Cs2CaFe(CN)6 [Fm-3m] by r2SCAN -> volume 20.1 Å³/atom
orthorhombic Al2PaLa [Amm2, orthorhombic] by r2SCAN -> volume 26.7 Å³/atom
CaAl2C2 [P-3m1] by PBE -> volume 13.1 Å³/atom
hexagonal BiPbLiCl6 [P-6, hexagonal] by r2SCAN+rVV10 -> formation energy -1.39 eV/atom
rhombohedral TiFeBa2O6 [R-3m, rhombohedral], element: Fe by r2SCAN, calibrated -> isomer shift of ⁵⁷Fe 0.09 mm/s
orthorhombic Ru2ScSi2 [Pbcm, orthorhombic], non-spin-polarized by r2SCAN -> shear modulus 83 GPa, Young's modulus 219 GPa
rhombohedral lutetium oxide chloride [R-3m, rhombohedral] by r2SCAN -> formation energy -3.39 eV/atom; vs lab value: formation enthalpy -976.9 kJ/mol, or -3.375 eV/atom (powder, average of published experimental values)
TlCdF3 [Amm2] by r2SCAN -> formation energy -2.25 eV/atom
tetragonal Hf2BiRbO6 [P4mm, tetragonal] by HSEsol -> computed least direct gap 4.77 eV, density 8.79 g/cm³, energy above competing phases 40 meV/atom
tetragonal MnTl2F6 [P4/nmm, tetragonal] by r2SCAN+U -> formation energy -2.33 eV/atom
hexagonal Ga3NiSc2 [P63/mmc, hexagonal] by r2SCAN -> volume 16.1 Å³/atom
trigonal BeCaPH [P3m1, trigonal] by r2SCAN+rVV10 -> formation energy -0.91 eV/atom
monoclinic NbRbCl6 [C2/c, monoclinic] by PBE -> volume 35.4 Å³/atom
tetragonal ferric antimonate [I41md, tetragonal] by r2SCAN+rVV10 -> largest altermagnetic splitting 0.75 eV, mean altermagnetic splitting 0.198 eV
triclinic MnCo2Li5O8 [P-1, triclinic] by r2SCAN+U -> formation energy -1.86 eV/atom
TmTiSbO6 [P312] by HSE06 (remark: 4f levels left out) -> computed band gap 4.66 eV